Simulation summary

1. Nb4As3P [Cm], Sb incorporated on the P sublattice, 1 in 6: r2SCAN meta-GGA density of states within about 0.4 eV of the Fermi level 0.248 states/eV per atom
2. titanium(IV) oxide(B), (001) surface plane, 18.8 Å film: PW91 ionization potential 6.78 eV [lab value: TiO2 (P42/mnm): ionisation energy = 7.57 eV (single crystal, (001) face, UPS work function plus XPS valence-band edge)]
3. SnSi3C2Ge2 [Pm], P substituting for C (next to 3 Si and 1 Sn), 12.5% P: DFT (PBEsol) lattice constant a 5.095 Å, lattice constant b 3.679 Å, lattice constant c 7.267 Å, mean distance from the doped site to its 4 nearest neighbours 2.381 Å, change in volume per atom 3.439 %
4. CsNC [Amm2], (010) surface, 11.5 Å film: r2SCAN meta-GGA mean distance to the nearest neighbour 1.869 Å, distance between the film's outermost nuclei 8.877 Å, shortest distance between two atoms 1.171 Å
5. NiAs-type CrTe [P63/mmc], (11-20) surface, 8.1 Å film: DFT-LDA density of states within about 0.4 eV of the Fermi level 0.788 states/eV per atom, spin polarisation near the Fermi level 24.86 %, largest spin moment on one atom 3.325 μB
6. BaSbBr [Fdd2], (010) surface, 5.1 Å film: PW91 computed smallest direct gap 0.816 eV
7. cadmium oxyorthosilicate [P4/nmm], neutral O vacancy (2-fold site), 36-atom cell: HSE06@PBE computed widest gap near the Fermi level 1.670 eV, computed gap between filled and empty levels 1.670 eV
8. vanadium difluoride [P42/mnm]: DFT (PBE) volume 12.8 Å³ per atom [lab value: volume = 12.44 Å³/atom (diffraction)]
9. molybdenum mononitride [P63/mmc], neutral Mo vacancy (site 2 of 2), 32-atom cell, Mo-rich: DFT-LDA defect formation energy 0.61 eV
10. Pt4Ru(110) slab [I4/mmm], 7.8 Å film: DFT (PBE) surface energy 2.08 J/m²
11. AlIn3P2O10 [P1]: r2SCAN meta-GGA energy of formation -2.27 eV per atom
12. MnP-type nickel monosilicide(001) slab, 8.3 Å film: DFT (PBE) (remark: doubtful: it includes the strain energy of another functional's geometry) surface energy 1.93 J/m²
13. Zr2Si3Ge(100) slab [C2], 6.7 Å film: DFT (PBE) mean distance to the nearest neighbour 2.634 Å, distance between the film's outermost nuclei 4.682 Å, shortest distance between two atoms 2.518 Å
14. CuAgO2(010) slab [C2/m], 8.5 Å film: DFT-LDA work function 4.96 eV
15. PbK2SiTe4 [C2/m], Al incorporated on the Si sublattice, 16.7% Al: DFT-LDA density of states within about 0.4 eV of the Fermi level 0.490 states/eV per atom
16. Zn3Mg3S5Se [P3m1], P incorporated on the S sublattice (site 4 of 5), 20% P: WC (remark: doubtful) net spin moment of the cell 0.324 μB, largest spin moment on one atom 0.112 μB
17. BST 50/50 [Fm-3m]: MACE-MPA-0 (machine-learned potential) (remark: doubtful: the cell and its end members may not have kept one structure) energy of mixing from SrTiO3 and BaTiO3 in the I4/mcm structure 6.665 meV/atom
18. manganous sulfide, (001)-oriented film, about 12 Å thick: RPBE (remark: not the ground state) density of states within about 0.2 eV of the Fermi level 0.583 states/eV per atom, spin polarisation near the Fermi level -19.20 %, largest spin moment on one atom 3.940 μB
19. VWS2Te2 [P3m1], Br incorporated on the Te sublattice (next to 3 W), 12.5% Br: DFT-LDA density of states within about 0.4 eV of the Fermi level 0.510 states/eV per atom, spin polarisation near the Fermi level -7.46 %, net spin moment of the cell 1.56 μB, largest spin moment on one atom 0.329 μB
20. Ru2VY(110) slab [P4/mmm], 6.5 Å film: DFT (PBE) density of states within about 0.2 eV of the Fermi level 0.850 states/eV per atom
21. La2Ru6InSi3 [Pmm2], Y substituting for La (next to 2 In, 2 La, 12 Ru and 4 Si), 1 in 4: DFT (PBEsol) density of states within about 0.4 eV of the Fermi level 0.849 states/eV per atom
22. AlAs, (001) film, about 8 Å thick: DFT (PBE) density of states within about 0.2 eV of the Fermi level 0.551 states/eV per atom
23. rhombohedral sodium metaniobate [R3c], N incorporated on the O sublattice, 1 in 18: r2SCAN+D3(BJ)-ATM (remark: doubtful: it includes the strain energy of another functional's geometry) substitution energy 5.37 eV
24. NbTaCN [P3m1]: SCAN density of states within about 0.4 eV of the Fermi level 0.368 states/eV per atom
25. chalcopyrite magnesium silicon diphosphide [I-42d]: DFT (PBE) energy of formation -0.45 eV per atom
26. ZrSn2S6, sheet: DFT (PBE) computed widest gap near the Fermi level 0.950 eV, computed gap between filled and empty levels 0.950 eV
27. CuGaAlO4 [Cm]: MACE-MPA-0 (machine-learned potential) volume 10.6 Å³ per atom
28. stishovite (silicon(IV) oxide) [P42/mnm], neutral interstitial F atom, 24-atom cell: HSEsol (remark: doubtful) computed widest gap near the Fermi level 3.431 eV [lab value: undoped SiO2 (P42/mnm): optical gap = 8.75 eV (single crystal, 290 K, optical absorption threshold)]
29. InSb3Te6 [Cm], freestanding sheet, 1 layer: PBE+D3(BJ) (remark: doubtful) ionization potential 4.86 eV
30. SnPtS4 [P2/m], sheet, 2 layers: PBE+D3(BJ) ionization potential 6.08 eV
31. GeSc2Te3S [Imm2]: DFT-LDA mean distance from S to its 4 nearest neighbours 2.726 Å
32. body-centered tetragonal carbon: HSE06 hybrid DFT computed smallest direct gap 5.975 eV [lab value: C (diamond, Fd-3m): smallest direct gap = 7.12 eV (natural diamond, onset of direct absorption, optical absorption)]